First-principles data

Formula, Space group, Case, Functional, Remark, Result, experiment
orthorhombic Sr2PtO4, "Cmmm, No. 65", -, DFT-PBEsol, -, density ρ 6.193 g/cc; average nearest-neighbor distance ⟨dNN⟩ 2.187 angstrom; a-axis lattice constant 7.314 angstrom; b-axis lattice constant 9.587 angstrom; c-axis lattice parameter 3.321 angstrom; average Sr-site bond length (6 nearest neighbors) 2.483 angstrom, -
tetragonal uranium diantimonide, "P4/nmm, No. 129", +0.5% uniaxial strain along [100], WC, -, density of states N(E) averaged over approximately EF ± 0.4 eV 2.161 states/eV per atom; maximum local spin moment 1.782 μB, unstrained USb2 (P4/nmm): ordered moment 1.88 μB (for U)
rhombohedral CS14, "R-3m, No. 166", at 6 GPa, rVV10, -, volume 20.4 Å³ per atom, CS14 (R-3m) at ambient pressure: volume 25.30 Å³/atom (diffraction)
monoclinic ordered BaCaHgAs0.5P0.5Bi, "Cm, No. 8", -, SOGGA, -, volume 29.6 Å³ per atom, -
rhombohedral YWN3, "R3c, No. 161", -, DFT-HSE06, -, computed band gap Eg 2.54 eV, -
orthorhombic Ti5Al, "Cmmm, No. 65", +1.6% biaxial strain in the (001) plane, DFT-r2SCAN, "doubtful: the average over energy may be far from the value at the Fermi level itself, and can even change the other way", density of states N(E) averaged over approximately EF ± 0.2 eV 1.185 states/eV per atom, -
tetragonal germanium(IV) sulfide, "I-42d, No. 122", -, DD-RSH-CAM, -, computed band gap Eg 4.47 eV, GeS2 (phase not stated): band gap 3.4 eV
triclinic C17H22B10, "P-1, No. 2", at 1 GPa, HSE06+D3(BJ), -, computed band gap Eg 2.60 eV, -
tetragonal BaCu2Ga2, "P4/nmm, No. 129", -, r2SCAN-L, -, density of states N(E) averaged over approximately EF ± 0.2 eV 0.639 states/eV per atom, -
La6P2SbAs3, Cm, -, DFT-r2SCAN, -, density of states N(E) averaged over approximately EF ± 0.4 eV 0.118 states/eV per atom, -
monoclinic Pb2SnHgSe4, "P2/m, No. 10", -, DFT-r2SCAN, -, density of states N(E) averaged over approximately EF ± 0.2 eV 0.106 states/eV per atom, -
tetragonal Mn5In2Al, "I4/mmm, No. 139", -, HISS, -, magnetic moment per atom 2.32 μB per atom, -
monoclinic NiPt, "P2/m, No. 10", "+3% uniaxial strain along [001], other dimensions held", HISS, -, density of states N(E) averaged over approximately EF ± 0.4 eV 0.304 states/eV per atom; spin polarization near the Fermi level -23.47 %; maximum local spin moment 1.366 μB, "unstrained Ni0.5Pt0.5 (alloy, Fm-3m): ordered moment 0.28 μB (for Ni, magnetic diffuse neutron scattering)"
rhombohedral ordered Hg0.2Zn0.8S0.4Se0.6, "R3m, No. 160", -1.6% biaxial strain in the (10-10) plane, DFT-HSE06, -, strain perpendicular to the (10-10) plane 1.437 %, -
orthorhombic CH4N2Se, "Pmc2_1, No. 26", -, rVV10, -, computed band gap Eg 2.60 eV, -
tetragonal magnesium boron nitride, "P4/mmm, No. 123", +1.5% uniaxial strain along [001], PET-OMat-S (machine-learned potential), -, "strain energy Es 1.529 meV/atom; σ (uniaxial, tension positive) 3.010 GPa", -